First-principles data

We ran r2SCAN+rVV10 on InKSe₂ (space group I-42d, tetragonal) and found that its volume is 31.5 A^3/atom. When InKSe2 (C2/c) is measured, the volume is 31.17 Å³/atom (diffraction). We ran r2SCAN on MAX-phase GaV₂C and found that its density is 6.48 g/cc, its energy relative to competing phases is -59 meV atom⁻¹, its cohesion energy is 5.54 eV/atom and its Fermi-level density of states is 0.58 per eV per atom. Measurements on GaV2C (P63/mmc) find a density of 6.39 g/cm³ (theoretical density from lattice parameters). When Ca₄K₂Si₈O₂₁ (space group P-1, triclinic) is calculated with r2SCAN, the volume is 13.7 A^3/atom. Experiment gives it a volume of 13.75 Å³/atom (298 K, diffraction). We ran r2SCAN on the (115) FeSm₂Ge₄ surface (space group Amm2, orthorhombic) and found that its surface energy σ is 1.12 J m-2. We ran r2SCAN on CsSbO₂ (space group C2/c, monoclinic) and found that its formation energy is -1.64 eV/atom. When BaGdCuTe3 (space group Cmcm) is calculated with HSE06, the theoretical smallest direct band-gap energy Eg,dir is 1.49 eV. When C2H9P2O6N (space group P-1) is calculated with r2SCAN+rVV10, the volume is 8.7 A^3/atom. When it is measured, the volume is 9.01 Å³/atom (296 K, diffraction). We ran r2SCAN on YNiSb (space group F-43m) and found that its volume is 21.1 A^3/atom. Experiment gives YNiSb (F-43m) a volume of 20.96 Å³/atom (diffraction). We ran HSE06 on CaBaTe₄ (space group P4/nbm, tetragonal) and found that its theoretical E_gap is 0.85 eV. When VSnO₄ (space group Cmmm, orthorhombic) (start: r²SCAN) is calculated with spin-polarised G₀W₀@r2SCAN (with r2SCAN+U's spin-orbit coupling added), the r2SCAN+G0W0 band gap with SOC is 1.43 eV, the CBM exchange splitting Δex (G₀W₀/r²SCAN + SOC) is 0.70 eV and the r2SCAN+G0W0+SOC separation between the conduction band edge and the lowest unoccupied d state is 0.00 eV. When Ca3Hf2O7 (space group Ccce) is calculated with r2SCAN, the volume is 13.5 A^3/atom. When MgCr2S4 (space group Fd-3m) is calculated with r2SCAN+rVV10, the volume is 18.7 A^3/atom. When Os₄TaTi₅ (space group R-3m, rhombohedral) (double counting: fixed, bands: r2scan, kelvin: 600) is calculated with r2SCAN+DMFT at 600 K with a fixed double counting, paramagnetic, the DMFT bandgap Eg in the PM phase is 0.0 eV, the DFT+DMFT mass enhancement factor is 1.05, the electronic specific heat coefficient γ per formula unit from dynamical mean-field theory is 14.0 mJ/(mol K²), the DMFT persistent local moment is 0.06 μ_B and the instantaneous local moment (DFT+DMFT) is 1.561 μ_B. When FeSi-type RuGe is calculated with evGW0 from r2SCAN, the minimum vertical QP gap in eigenvalue-only self-consistent GW with fixed W (evGW0) is 0.44 eV. In experiments on RuGe (P213), the band gap is 0.15 eV (B20 cubic, ceramic, electrical resistivity). We ran r2SCAN on IrGa₂O₆ (space group P4₂/mnm, tetragonal) and found that its elastic shear modulus is 97 GPa and its E-modulus is 256 GPa. When lithium hydroxide (space group P4/nmm, tetragonal) is calculated with HSE06, the theoretical smallest direct band-gap energy Eg,dir is 6.15 eV.